Computed values

Within rVV10, hexagonal boron nitride is found to have a cell volume per atom of 9.1 Å³ per atom. Experimentally, BN (P63/mmc) has a volume of 9.04 Å³/atom (diffraction).
Within GGA-PBEsol, Sr2PbSnO6 in P4/mmm is found to have a cell volume per atom of 14.3 Å³ per atom.
Within GGA-PBE, LaNi8Zn3 in I41/amd is found to have a cell volume per atom of 13.4 Å³ per atom.
Within GGA-PBE, monoclinic ordered CoPtGe0.5Si1.5 in Pm, No. 6 is found to have a cell volume per atom of 13.9 Å³ per atom.
orthorhombic Ga2ScY3N6 in Pmmm, No. 47 was studied in r2SCAN meta-GGA, where its cell volume per atom equals 12.8 Å³ per atom.
Within SevenNet-0 (machine-learned potential), tetragonal Al2YLaO6 in I-42m, No. 121 ((001) in-plane biaxial strain of -1.5%) is found to have a cell volume per atom of 10.6 Å³ per atom.
Within r2SCAN meta-GGA, orthorhombic Cd4Zn2SeTe5 in Pmm2, No. 25 ((010) in-plane biaxial strain of +2.4%) is found to have a cell volume per atom of 32.8 Å³ per atom.
Within SevenNet-0 (machine-learned potential), tetragonal NiFeLi2O4 in I-4m2, No. 119 ((110) in-plane biaxial strain of +0.8%) is found to have a cell volume per atom of 9.1 Å³ per atom.
Within PET-OMat-S (machine-learned potential), Ta3NbO10 in Cm (-0.75% biaxial strain in the (100) plane) is found to have a cell volume per atom of 14.1 Å³ per atom.
β′-ZnCu was studied in GGA-PBE, where its cell volume per atom equals 13.1 Å³ per atom. Experimentally, it has a volume of 12.77 Å³/atom (diffraction).
Within Stillinger-Weber (force field), trigonal ordered HgS0.5Se0.5 in P3m1, No. 156 is found to have a cell volume per atom of 26.6 Å³ per atom.
Within r2SCAN+D3(BJ), monoclinic hafnium tetrachloride (HfCl4) in P2/c, No. 13 is found to have a cell volume per atom of 26.8 Å³ per atom. Experimentally, HfCl4 (P2/c) has a volume of 27.35 Å³/atom (diffraction).